PBEsol gives rock-salt ZnSe (remark: without LO-TO splitting) a highest Γ-point phonon frequency of 84 cm-1. Measurements on ZnSe (zinc blende, F-43m) find a highest zone-centre phonon of 205 cm⁻¹ (powder, 300 K, Raman scattering).

PBE predicts that NiCu$_7$ (Fm-3m, no. 225) has a computed E$_g$ of 0.00 eV.

SevenNet-l3i5+D3(BJ) (machine-learned potential) gives stannite SnZnAg$_2$S$_4$ (+1.8% [110]/[001] shear strain) a strain energy E$_s$ of 0.452 meV/atom and a shearing stress (τ) of 0.362 GPa.

LDA predicts that cristobalite-like BPO$_4$ has a cell volume per atom of 10.1 Å³/atom. In experiments on it, the volume is 10.38 Å³/atom (diffraction).

rev-vdW-DF2 predicts that ordered W$_{0.75}$Mo$_{0.25}$SeTe (Pmm2, no. 25) (under uniaxial strain of -2% in the [001] direction) has a CBM effective mass of 0.57 m_0.

RPBE predicts that TaYO$_4$ (P-4m2, no. 115) has a formation enthalpy of -2.85 eV per atom. Measurements on TaYO4 (M' monoclinic, P2/c) find a formation enthalpy of -2067 kJ/mol, or -3.571 eV/atom (powder, 298 K, oxide melt solution calorimetry with literature oxide enthalpies).

PBE gives Ag5NBr2 (R-3m) a N(E) within ~0.2 eV of E$_F$ of 0.208 states/eV per atom.

EAM (force field) predicts that Al$_4$Pt$_2$W$_3$ (C222, no. 21) (remark: doubtful: it relaxed to a cell whose proportions differ from the given one's by over 8%) has a lowest q = 0 optical phonon frequency ν$_{opt}$ (minus sign if imaginary) of 28.02 cm-1.

PBEsol gives a sheet of GaTe a computed min. direct gap of 1.612 eV.

PBEsol+SOC predicts that ordered Ta$_{0.25}$Nb$_{0.75}$C (Cmmm, no. 65) has a N(E) within ~0.2 eV of E$_F$ of 0.351 states/eV per atom.

r²SCAN+rVV10 predicts that ordered Ge$_{0.2}$Si$_{0.8}$ (R-3m, no. 166) (under uniaxial strain of +1.5% in the [1-100] direction) has a computed min. direct gap of 1.292 eV.

r²SCAN gives Pb2HfTiO6 (Fm-3m) a cell volume per atom of 13.0 Å³/atom.

r²SCAN predicts that ordered Ta$_{0.25}$Nb$_{0.75}$Se$_2$ (P2/m, no. 10) (+1.5% (100) biaxial strain) has a distance from Nb to its farthest first-shell neighbor of 2.690 Å and a strain perpendicular to the (100) plane of -1.381 %.

HSE06 predicts that A-type Sc$_2$O$_3$ has a computed E$_g$ of 5.14 eV. Experiment gives Sc2O3 (Ia-3) a band gap of 6.0 eV (approximate).

SevenNet-0 (machine-learned potential) predicts that Co$_4$CdCaO$_8$ (F-43m, no. 216) has a cell volume per atom of 11.0 Å³/atom.

LDA predicts that PbSi$_5$C$_3$Ge$_3$ (Cm, no. 8) (remark: doubtful: it includes the strain energy of another functional's geometry) has a formation enthalpy of 0.26 eV per atom.

PBEsol predicts that β-Sn3N4 (P63/m) has a cell volume per atom of 16.6 Å³/atom.

HSE06@PBE predicts that SnPbLa$_2$O$_6$ (R-3, no. 148) (under uniaxial strain of +2.4% in the [11-20] direction) has a computed min. direct gap of 4.194 eV.

LDA predicts that AlB$_2$N$_2$P (Cm, no. 8) has a computed min. direct gap of 1.402 eV.

rigid-ion Morse (force field) gives Zn$_5$MgO$_6$ (P3m1, no. 156) (-1% (0001) biaxial strain) a strain energy E$_s$ of 1.370 meV/atom and a mean biaxial stress (tension positive) of -1.905 GPa.

LDA gives tetragonal K2PbSnBr6 (#83) (P = 4 GPa) a cell volume per atom of 30.8 Å³/atom.

vdW-DF2 predicts that YSi$_2$ (P6/mmm, no. 191) has a cell volume per atom of 20.8 Å³/atom. Experimentally, it has a volume of 17.53 Å³/atom (diffraction).

PET-MAD-S 1.6 (machine-learned potential) gives InRuZrMg (P4mm, no. 99) a formation enthalpy of -0.37 eV per atom.

PBEsol predicts that Pb$_4$Pt (Ccce, no. 68) has a density of 12.69 g cm⁻³, an average nearest-neighbor distance of 2.868 Å, a lattice constant a of 6.676 Å, a b lattice parameter of 12.04 Å, a unit cell dimension c of 6.667 Å and a mean distance between the lead site and the 4 closest atoms of 3.057 Å.